PBE+D3(BJ) run on ordered In0.5Ga0.5Se (R3m, No. 160) finished: harmonic mean of the directional hole effective masses = 0.120 m0, G_Hill = 17.29 GPa, Young's modulus (Voigt–Reuss–Hill average) = 43.18 GPa, elastic modulus C11 = 75.03 GPa, elastic modulus C12 = 21.72 GPa
PET-OMat-S (machine-learned potential) run on Ni3Mn (P4/mmm, No. 123) finished: atomic volume = 11.5 Å³/atom [expt.: Ni3Mn (Pm-3m): volume = 11.60 Å³/atom (diffraction)]
LDA+U run on FeLi2O3 (Cmc2_1, No. 36) finished: magnetic moment = 0.00 Bohr magnetons per atom
r²SCAN+D3(BJ) run on WMo2ReS8 (Cm) finished: E_form = -0.88 eV per atom
DFT-PBE run on rock salt tin monosulfide (Fm-3m, No. 225) finished: atomic volume = 25.0 Å³/atom [expt.: volume = 24.39 Å³/atom (diffraction)]
PBEsol+D3 run on cesium tin(IV) iodide (Fm-3m, No. 225) (remark: without LO-TO splitting) finished: highest-frequency Γ mode without LO–TO splitting = 164 1/cm
HSE06@PBE run on ordered AlTe0.5Se0.5 (Cm, No. 8) finished: theoretical energy gap = 1.52 eV
PBE+D3(BJ) run on CuKH2O2 (C2, No. 5) finished: lowest optical-branch frequency at the BZ center (negative for an imaginary mode) = -82.30 1/cm
SevenNet-0 (machine-learned potential) run on La4O4SSe (P2/m, No. 10) finished: atomic volume = 20.4 Å³/atom
PBE+U run on CoKAsO4 (R-3, No. 148) finished: cell length a = 5.109 Å, length of lattice vector c = 29.05 Å [expt.: a = 5.04, c = 28.764 Å (295 K, powder XRD)]
DFT-PBEsol run on WZr2HfC4 (Cm, No. 8), ε_[001] = -0.5%, uniaxial finished: cell length a = 10.71 Å, lattice parameter b = 3.221 Å, length of lattice vector c = 5.545 Å, crystallographic density D_x = 10.45 g/cc, mean distance to the closest neighbouring atom = 2.235 Å, shortest C nearest-neighbour distance = 2.203 Å
PBE0@PBE run on ZnBe3O4 (I-42m, No. 121) finished: theoretical lowest direct band-gap energy E_dir = 7.067 eV
BLYP run on Ta3Al5 (Pmmm), +2.4% biaxial strain in the (010) plane finished: near-Fermi-level density of states (DOS, window half-width ≈ 0.2 eV) = 0.473 states/eV per atom
GW (G0W0@PBE) run on cubic lead titanate (Pm-3m, No. 221), starting symmetry: Pmmm finished: theoretical energy gap = 2.83 eV
MACE-MPA-0 (machine-learned potential) run on Ba2OCl2 (Ibam, No. 72) (remark: without LO-TO splitting) finished: highest-frequency Γ mode without LO–TO splitting = 402 1/cm
LAK run on HfSiO4 (C2) (remark: doubtful: it includes the strain energy of another functional's geometry) finished: E_form = -3.33 eV per atom [expt.: HfSiO4 (I41/amd): formation enthalpy = -2050 kJ/mol (powder, 298 K, drop solution calorimetry)]